formula  space group  system  experiment  method  remark  result
LiPtGa2  #225  -  a = 6.055 Å (diffraction)  r2SCAN  -  a-axis lattice constant 6.103 Å
bare W(110)  -  reaction Hf(MeCp)2Me(OMe) → Hf(MeCp)2(OMe)* + Me* (Hf(MeCp)2Me(OMe) = methoxo(methyl)bis(methylcyclopentadienyl)hafnium) at a full inhibitor layer of butanal (bound by butanal → C4H7O* + ½ H2; 4.0 per nm²), 1.48 nm² cell  -  optB88-vdW//r²SCAN+rVV10  not checked against measurements; an unconfirmed saddle  E_TS relative to the separated reactants 1.98 eV; transition-state energy relative to the adsorbed state 2.93 eV; inhibitor-induced shift in transition-state energy (inhibited minus uninhibited surface, each at its best site) 4.39 eV
gas-phase dissociation InCl2(NMe2) → InCl2 + NMe2  -  -  -  r²SCAN-D4//ωB97X-D3(BJ)  not checked against measurements  bond strength (BDE, 0 K) 2.08 eV
diamond cubic silicon  #227  B–In defect pair (B_Si–In_Si), M_tot = 0 μ_B at q = 0, M_tot = 1 μ_B at q = -1  -  HSE06  the spin is unsure; from an extrapolated curve; such barriers missed their lab check, and real ones can be far lower  E_b,p (classical, CC diagram, q = -1 before capture) 0.08 eV
t-hafnium oxide  -  Sc substituting for Hf (Sc_Hf)  -  r²SCAN with HSE06 band edges  this method missed its lab check  max. stable charge state q 1 e; lowest thermodynamically stable charge state -1 e
anatase polymorph of TiO2 with substitution of 1 Ti by Nd and 1 O by F in every 8 formula units  -  most stable configuration found, fully relaxed cell, Cm symmetry, parent anatase axes a ≤ b  -  r²SCAN+rVV10  not checked against measurements; its symmetry isn't settled; includes local shifts around the defects  mean Ti polar displacement along the a axis 0.028 Å; b component of the average Ti polar displacement 0.000 Å; average polar shift of Ti in the c direction 0.064 Å
Si dangling bond with mixed back-bonding (two C, one N) near nitrided-SiO2-covered 4H-SiC(11-20)  -  0.6 Å into the 4H-SiC from interface 1, total charge 0, reaction: Si-F + H2O → Si-OH + HF  -  HSE06 + transition-state theory with a kT/h prefactor  one path at one site in one model; an end point may not be fully relaxed; more than one step, with one saddle converged; the path dips below its start; the reactants have a lower arrangement; not checked against measurements  log10 k_f (k_f in s⁻¹, ZPE-corrected) at 125 °C -0.1; log10 k_f (k_f in s⁻¹, ZPE-corrected) at 400 °C 5.4
hydrogenated amorphous silicon, with 10% H (modelled as H12Si108)  -  one H2 molecule, at one cell's bottleneck, in a ring of 7 Si atoms, centred 1.97 Å from the nearest atom of the undisturbed glass, closest contact H to Si 1.94 Å  -  PBE0-D3(BJ) on r²SCAN+rVV10 geometries  not checked against measurements; a learned potential made the glass; for the intact gas, which may also react with the glass  permeation barrier (highest point on the lowest-barrier path through the glass, relative to the free gas) 1.41 eV; energy barrier for diffusion along the easiest path through the glass (highest point minus lowest-energy site) 1.54 eV
Si(CH3)(OC(CF3)(CHC(CF3)(O))) adsorbed on Ir(111)  -  -  -  RPBE//rev-vdW-DF2  the same calculation in rev-vdW-DF2 missed its lab check  formation energy with respect to gaseous CH4, SiH4, H2O, HF and H2 10.55 eV
non-crystalline Ga2O3  -  O atom (bonded to 3 Ga; 3.30 Å from the defect) at an O vacancy (charge 0; the missing O was bonded to 3 Ga; nearest metals Ga at 1.2 Å, Ga at 1.9 Å, Ga at 2.5 Å, Ga at 3.3 Å and Ga at 3.4 Å)  -  r2SCAN  such values missed their lab check; a learned potential made the glass; includes a lasting rearrangement of the glass  ¹⁷O NMR quadrupolar coupling parameter C_Q 5.48 MHz; asymmetry parameter of the nuclear quadrupole interaction 0.71
AlN(0001), with NH2 on three in four of the top Al atoms and NH3 on the rest, carrying the product of N-H* + Ru(EtCp)2 → N-Ru(EtCp)* + EtCpH  -  reaction Ru(EtCp)* + H2 → RuH* + EtCpH, 1.00 nm² cell, gas at 10 Pa  -  transition-state theory on optB88-vdW//r²SCAN+rVV10  not checked against measurements; a structure isn't fully relaxed; the polar slab has an unscreened field; the precursor's own reaction is doubtful; the reference surface relaxed to a lower form  E_a,des of the gaseous product at 250 °C (Arrhenius) 2.44 eV; log10 k_des (k_des in s⁻¹) for the gaseous product at 250 °C -4.6
Al + Hf system (two neutral atoms in free space)  -  lowest state found, E(AB) − E(A) − E(B)  -  scalar-relativistic LDA  not checked against measurements  energy relative to the separated atoms at R = 0.6 Å 727.9 eV; energy relative to the separated atoms at R = 0.7 Å 423.1 eV; energy relative to the separated atoms at R = 0.8 Å 263.2 eV
glassy Al2O3  -  reaction Al-O + H2S → Al-SH + H-O of one molecule with one Al-O bond, avg. over 2 typical bond sites  -  r²SCAN on r²SCAN+rVV10 geometries  barely checked against measurements; a learned potential made the glass; probably about 0.2 eV too low, to judge by coupled cluster on molecules; the search is unsure in glasses with a metal; many such bonds gave no path; the molecule may have easier ways to react; at some sites the attacked bond doesn't fully break; at some sites it includes a lasting rearrangement of the glass  saddle-point energy (isolated molecule + pristine glass taken as zero) 4.74 eV
amorphous indium gallium zinc oxide with an atomic ratio of In:Ga:Zn = 4:2:3  -  O atom (neighbours Zn at 1.94 Å (which has 4 O), Zn at 2.00 Å (5 O), Zn at 2.01 Å (5 O), In at 2.13 Å (5 O); 3.88 Å from the defect) at interstitial H (charge -1; as H on metal; nearest metals In at 1.7 Å, In at 2.1 Å, Zn at 2.9 Å, Ga at 3.0 Å and In at 3.1 Å)  -  LAK ΔSCF on r²SCAN geometries  not checked against measurements; a learned potential made the glass; usually not the lowest form at this charge; without the cell's charged background, about 0.2 eV higher per unit of positive charge  oxygen 1s core-level binding energy minus its mean value in the film without defects -0.75 eV
amorphous InGaZnO4 quenched at 3 K/ps  -  O atom (bonded to 1 In, 2 Ga and 1 Zn at 1.84 to 2.39 Å), non-defective cell, melt-quench realization 1  -  r²SCAN with semicore states  such values missed their lab check; a learned potential made the glass  ¹⁷O NMR quadrupolar coupling parameter C_Q 3.21 MHz
surface reaction C2H5_ads → CH3CH_ads + H_ads on NiSi(111), Ni/Si termination  -  -  -  rev-vdW-DF2  this method missed its lab check; the barrier may be too low, as DFT didn't follow the whole path  barrier height from the adsorbed reactant to the transition state 1.36 eV